{"compound": "triclinic C12H12Br2Cl2CuN2", "space_group": "P-1", "system": "+1.5% biaxial strain in the (001) plane", "method": "rVV10", "maximum site-projected spin moment [Bohr magnetons]": 0.476}
{"compound": "cubic Ba4Al6O12S", "space_group": "I-43m", "method": "MACE-MPA-0 (machine-learned potential)", "remark": "without LO-TO splitting", "ω_max(Γ) [cm^-1]": 887}
{"compound": "tetragonal PbGa2", "space_group": "I4/mmm", "method": "PET-OMat-S (machine-learned potential)", "frequency of the lowest Γ-point optical mode (negative values denote imaginary frequencies) [cm^-1]": 50.59}
{"compound": "orthorhombic B5N4Sb", "space_group": "Imm2", "method": "PBEsol", "cell volume per atom [Å3/atom]": 7.9}
{"compound": "Ga8Te5Se3", "space_group": "Pm", "system": "Pm order with 53% unlike pairs", "method": "HSE06+D3", "calculated energy gap [eV]": 1.24}
{"compound": "MgHg2Zn2Te5", "space_group": "R3m", "system": "R3m order with 29% unlike pairs", "method": "PET-OMat-S (machine-learned potential)", "cell volume per atom [Å3/atom]": 33.4}
{"compound": "trigonal NbWMoS6", "space_group": "P3m1", "method": "GFN1-xTB (tight binding)", "remark": "doubtful: it relaxed to a cell whose proportions differ from the given one's by over 8%", "density of states within about 0.2 eV of the Fermi energy [states/eV per atom]": 0.495, "arithmetic mean of the Voigt and Reuss shear moduli [GPa]": 27.65, "polycrystalline Young's modulus (Hill) [GPa]": 71.34, "stiffness matrix element C11 [GPa]": 158.3, "stiffness matrix element C12 [GPa]": 40.63, "stiffness matrix element C13 [GPa]": 14.17}
{"compound": "rhombohedral Nb4GaC2", "space_group": "R-3m", "system": "+1% uniaxial strain along [11-20]", "method": "HSE06", "calculated energy gap [eV]": 0.00}
{"compound": "cubic V6RhGa", "space_group": "Pm-3", "method": "vdW-DF3-opt1", "remark": "doubtful: it includes the strain energy of another functional's geometry", "formation energy [eV per atom]": -0.28}
{"compound": "tetragonal Ba5AuZn4", "space_group": "P4/mmm", "system": "+0.75% uniaxial strain along [100]", "method": "PET-MAD-S 1.6 (machine-learned potential)", "cell volume per atom [Å3/atom]": 33.3}
{"compound": "trigonal CsRbCaFeH6", "space_group": "P3m1", "method": "PBEsol", "arithmetic mean of the Voigt and Reuss shear moduli [GPa]": 10.19, "polycrystalline Young's modulus (Hill) [GPa]": 25.20, "stiffness matrix element C11 [GPa]": 26.91, "stiffness matrix element C12 [GPa]": 9.27, "stiffness matrix element C13 [GPa]": 1.02}
{"compound": "orthorhombic Sn2BiSbSe5", "space_group": "Cmc2_1", "method": "HSE06", "remark": "doubtful: the gap is so narrow that the bands may be crossed or inverted", "calculated minimum direct band gap [eV]": 0.450}
{"compound": "cubic BaPbHf2O6", "space_group": "Fm-3m", "method": "SevenNet-l3i5 (machine-learned potential)", "arithmetic mean of the Voigt and Reuss shear moduli [GPa]": 90.76, "polycrystalline Young's modulus (Hill) [GPa]": 229.1, "stiffness matrix element C11 [GPa]": 310.7, "stiffness matrix element C12 [GPa]": 85.39, "stiffness matrix element C44 [GPa]": 78.51, "Poisson's ratio (Hill)": 0.262}
{"compound": "tetragonal Ca2GeO4", "space_group": "I4/mmm", "system": "at 16 GPa", "method": "r2SCAN", "stiffness matrix element C33 [GPa]": 421.8, "stiffness matrix element C44 [GPa]": 100.6, "Poisson's ratio (Hill)": 0.278, "polycrystalline longitudinal sound velocity [km/s]": 8.934, "transverse wave speed c_T in a polycrystalline solid [km/s]": 4.957, "Debye temperature from elastic constants [K]": 744.7}
{"compound": "monoclinic YSi2", "space_group": "C2/m", "experimental value": "YSi2 (P6/mmm): volume 17.71 Å³/atom (diffraction)", "method": "PET-MAD-S 1.6 (machine-learned potential)", "cell volume per atom [Å3/atom]": 19.9}
{"compound": "trigonal Mg3Cd3Se5Te", "space_group": "P3m1", "method": "HSE06", "remark": "doubtful: it includes the strain energy of another functional's geometry", "formation energy [eV per atom]": -1.04}
{"compound": "HfWS3Se", "space_group": "R3m", "system": "on the lattice of TiWS3Se", "method": "r²SCAN+D3(BJ)", "density of states within about 0.2 eV of the Fermi energy [states/eV per atom]": 0.211}
{"compound": "triclinic NbVB2", "space_group": "P-1", "method": "PET-OMat-S (machine-learned potential)", "incompressibility [GPa]": 256}
{"compound": "triclinic C22H25Br2NO2S2Pb", "space_group": "P-1", "method": "r²SCAN+D3(BJ)", "cell volume per atom [Å3/atom]": 11.4}
{"compound": "triclinic C18H12Br4", "space_group": "P-1", "method": "r²SCAN+D3(BJ)", "remark": "without LO-TO splitting", "ω_max(Γ) [cm^-1]": 3213}
{"compound": "Hf2V", "space_group": "C2/m", "method": "HSE06", "formation energy [eV per atom]": 0.11}
{"compound": "orthorhombic Ag9Zn", "space_group": "Pmmm", "method": "PET-MAD-S 1.6 (machine-learned potential)", "cell volume per atom [Å3/atom]": 17.1}
{"compound": "2H-MoTe2", "space_group": "P63/mmc", "system": "-0.75% biaxial strain in the (11-20) plane", "method": "HISS", "remark": "doubtful", "conduction-band effective mass [m0]": 0.46}
{"compound": "rhombohedral Sc6WO12", "space_group": "R-3", "system": "-2.4% biaxial strain in the (0001) plane", "experimental value": "unstrained Sc6WO12 (R-3): a = 9.326, c = 8.826 Å (diffraction)", "method": "HSE06", "a [angstrom]": 9.034, "lattice parameter c [angstrom]": 8.903, "ρ_calc [g/cm^3]": 5.111, "mean distance to the closest neighbouring atom [angstrom]": 1.970, "shortest center-to-vertex distance in the O coordination polyhedron [angstrom]": 1.907, "longest O bond length in the first coordination shell [angstrom]": 2.222}